AlCoReSi in F-43m / r2SCAN meta-GGA / net moment 0.0 μB/atom
CsBiWO6 in Imma / r2SCAN+U / shear modulus 72 GPa / Young's modulus 176 GPa
Mo7Si15BPO48 in P1 / r2SCAN+U / volume 12 Å³/atom
CuPF6 in R-3 / r2SCAN meta-GGA / density 3.70 g/cm³ / energy above competing phases 81 meV/atom / cohesive energy 3.93 eV/atom
Lu2Sr3Si3O12 in Ia-3d / r2SCAN+rVV10 / shear modulus 72 GPa / Young's modulus 183 GPa
CuMg12BS14 in P1 / r2SCANh / volume 21 Å³/atom
LuYCl6 in R-3 / HSE06 hybrid DFT / theoretical band gap 6.1 eV
Ag2PO3F in C2/c / r2SCAN meta-GGA / shear modulus 10 GPa / Young's modulus 28 GPa
CuNiY6Ge4 in P2/c / r2SCAN meta-GGA / energy of formation -0.8 eV/atom
SnCu2CaS4 in P3_121 / HSE06 hybrid DFT / volume 22 Å³/atom
Ga7In7CuAg13O28 in P3 / r2SCANh / energy of formation -1.3 eV/atom
BaZn2Sb2 in Pnma / r2SCAN+rVV10 / net moment 0.0 μB/atom
ScFeRh2 in Fm-3m, neutral Fe vacancy / r2SCAN meta-GGA / change of the net moment by a vacancy -3.94 μB
InTi2N in R-3m / r2SCAN meta-GGA / energy of formation -1.2 eV/atom
Al5As3S3 (010) in Pc / r2SCAN+rVV10 / surface energy 0.5 J/m2
Mn17Ge3As4 (001) in P4mm, slab: large / RPBE / adsorption energy of C by RPBE 1.55 eV / adsorption energy of O by RPBE -0.76 eV / adsorption energy of C less that of O by RPBE 2.31 eV
K2Br in P6_3/mmc / r2SCAN meta-GGA / volume 49 Å³/atom
NbKTeO6 in P4_1 / HSE06 hybrid DFT / theoretical band gap 3.8 eV
Ta7Se2S in P4/nmm / r2SCAN+rVV10 / shear modulus 53 GPa / Young's modulus 134 GPa
Ti2Sb2O in I4/mmm / r2SCAN meta-GGA / theoretical band gap 0.0 eV
IrNi2 in Cmcm / r2SCAN meta-GGA / energy of formation 0.0 eV/atom
Tl3NbS4 in Fdd2 / HSE06 hybrid DFT / theoretical band gap 2.6 eV; vs experiment: Tl3NbS4 (I-43m): optical gap = 2.5 eV (optical transmittance edge)
W3Mo3Te8 in R3 / r2SCAN meta-GGA / energy of formation -0.2 eV/atom
AlGa11O18 (0001) in P3 / r2SCAN meta-GGA / surface energy 1.2 J/m2
SnAgNaTe2 in Pnma / r2SCAN+rVV10 / density 5.96 g/cm³ / energy above competing phases 14 meV/atom / cohesive energy 3.02 eV/atom
RhPtLiO4 in Imma, N_O center / r2SCAN, against HSE06's band edges / dopant acceptor level above the valence-band top 1.34 eV / defect's deepest level, from the nearer band edge 1.34 eV
monoclinic VLaO4 / r2SCAN meta-GGA / bulk modulus 105 GPa; vs experiment: bulk modulus = 99 GPa (equation of state)
GaCs6Sb3 in P2_1/m / r2SCAN+rVV10 / shear modulus 9 GPa / Young's modulus 23 GPa
Sc2As in Ccce / r2SCAN meta-GGA / bulk modulus 81 GPa
Pt2Pd5Fe2 (310) in Cm / RPBE / adsorption energy of O by RPBE 0.45 eV
Y2O2(CN2) in P-3m1 / G0W0 from r2SCAN / theoretical band gap by G0W0 5.97 eV
ZnCuAgSiS4 (100) in Pna2_1 / the study of adsorption in HSE06 (starting from r2SCAN's structures) / adsorption energy of CO by HSE06 -0.44 eV